Task: estimate the GGA-PBEsol result for Ge₆SiC (R3m, rhombohedral).
Answer: volume per atom 20 Å³ per atom

Q: What does DFT-LDA give for Sc₂ZrIn (P4/mmm, tetragonal) (biaxial ε∥ = -1%, (001) plane)?
A: The volume per atom is 21 Å³ per atom.

Q: What does GGA-PBEsol give for rock salt sodium fluoride (Fm3̄m, cubic) (biaxial ε∥ = +1.5%, (111) plane)?
A: The volume per atom is 13 Å³ per atom.
In the lab, unstrained NaF (Fm-3m) shows a volume of 12.44 Å³/atom (303 K, diffraction).

Q: What does PET-OMAD-S+D3(BJ) (machine-learned potential) give for AlB₂N₂P (I4̄m2, tetragonal) (ε_[110] = +1.5%, uniaxial)?
A: The volume per atom is 9 Å³ per atom.

Task: estimate the PET-MAD-S 1.6+D3(BJ) (machine-learned potential) result for Ga3Al4As7 (I-4m2).
Answer: volume per atom 23 Å³ per atom

Q: What does DFT-LDA give for AuAs (Cmcm, orthorhombic)?
A: The volume per atom is 21 Å³ per atom.

Task: estimate the HSEsol+SOC result for BaLaTe2 (R-3m).
Answer: volume per atom 37 Å³ per atom

Q: What does r²SCAN give for ordered In₀.₅Al₀.₂₅Ga₀.₂₅Se (I4̄2m, tetragonal)?
A: The volume per atom is 26 Å³ per atom.

Task: estimate the optB88-vdW result for TaGa₂Al₃ (P4̄m2, tetragonal).
Answer: volume per atom 17 Å³ per atom

Task: estimate the PET-OMat-S (machine-learned potential) result for Au2CdSiTe4 (I-4).
Answer: volume per atom 32 Å³ per atom

Task: estimate the vdW-DF2 result for Sc₄AsSe₃ (Cmmm, orthorhombic).
Answer: volume per atom 22 Å³ per atom

Task: estimate the HISS result for FeSi-type RuSi (P213).
Answer: volume per atom 13 Å³ per atom

Task: estimate the SevenNet-l3i5 (machine-learned potential) result for β-gallium oxide (C2/m, monoclinic) (biaxial ε∥ = +1%, (001) plane).
Answer: volume per atom 11 Å³ per atom
Measurements on unstrained Ga2O3 (C2/m) find a volume of 10.44 Å³/atom (273 K, diffraction).

Q: What does r²SCAN give for ZnAlBO₄ (I4̄, tetragonal) (P = 12 GPa)?
A: The volume per atom is 9 Å³ per atom.

Task: estimate the GGA-PBEsol result for MnNiCu (I4mm).
Answer: volume per atom 11 Å³ per atom

Q: What does PET-MAD-S 1.6 (machine-learned potential) give for LiAlTe₂ (lithium aluminum telluride) (P3̄m1, trigonal)?
A: The volume per atom is 24 Å³ per atom.

Task: estimate the HSE result for Hf₂TiPt₉ (P3̄m1, trigonal).
Answer: volume per atom 16 Å³ per atom

Task: estimate the CHGNet 0.3.0 (machine-learned potential) result for Na2PbSnCl6 (R3).
Answer: volume per atom 29 Å³ per atom

Q: What does r²SCAN give for KLiZnTe2 (P3m1)?
A: The volume per atom is 29 Å³ per atom.

Task: estimate the AM05 result for Zr₂MnRh (P4/mmm, tetragonal).
Answer: volume per atom 16 Å³ per atom

Task: estimate the r²SCAN result for AuGaS₂ (I4̄2m, tetragonal).
Answer: volume per atom 24 Å³ per atom

Q: What does DFT-LDA give for Nb₂Cu (P4/nmm, tetragonal)?
A: The volume per atom is 15 Å³ per atom.

Q: What does DFT-LDA give for CaMg (Cmmm, orthorhombic)?
A: The volume per atom is 29 Å³ per atom.

Task: estimate the PET-OMat-S+D3(BJ) (machine-learned potential) result for ordered Cd₀.₂Zn₀.₈S₀.₆Te₀.₄ (Imm2, orthorhombic).
Answer: volume per atom 24 Å³ per atom